Computed values

compound, symmetry, case, method, remark, mean atomic volume [Å³/atom], lab value
LaPdGe, I41md, -, HSE12s, -, 23.2, -
InGeTe, No. 166, -, rVV10, -, 32.7, -
GaAl, No. 187, -, TPSS, -, 17.0, -
W3ZrGe2, No. 107, -, PET-MAD-S 1.6 (machine-learned potential), doubtful: it relaxed to a cell whose proportions differ from the given one's by over 8%, 16.6, -
CdSe, R3m, -2% uniaxial strain along [1-100], PET-MAD-S 1.6 (machine-learned potential), -, 28.7, unstrained CdSe (P63mc): volume = 28.05 Å³/atom (diffraction)
Rb3KH4Po4, No. 44, -, HSE, -, 34.3, -
GaPt2TiSr, No. 119, under biaxial strain of -1.5% in the (001) plane, LAK, -, 20.5, -
CuTi2Zr3, No. 123, -, r²SCAN, -, 19.3, -
HgZn3Se2Te2, P3m1, -, N12, -, 27.0, -
Zn4Pt3Rh, No. 123, -, r²SCAN+SOC, -, 13.8, -
strontium orthovanadate, No. 166, -, r²SCAN+D3(BJ)-ATM, -, 13.9, volume = 14.10 Å³/atom (diffraction)
IrAlO4, I41md, -, rev-vdW-DF2, -, 9.9, -